Calculated properties

Ge$_{2}$SSe$_{2}$Te in P3m1 | SCAN+rVV10 | DOS within ~0.2 eV of E$_{F}$ 0.435 states/eV per atom
Sr$_{2}$Sn in Fm$\bar{3}$m | r2SCAN | cell volume per atom 43 Å^3/atom [measured: Sr2Sn (Pnma): volume 37.95 Å³/atom (diffraction)]